Calculated properties

PBE0@PBE predicts that GaAlN2 (Cm) (-2% biaxial strain in the (100) plane) has a computed minimum direct energy gap of 5.107 eV.
HSE06 predicts that selenium (P3₁21) (-1% (0001) biaxial strain) has a computed minimum direct energy gap of 1.054 eV. Experiment gives unstrained Se (P3221) a smallest direct gap of 1.95 eV (at an unstated temperature).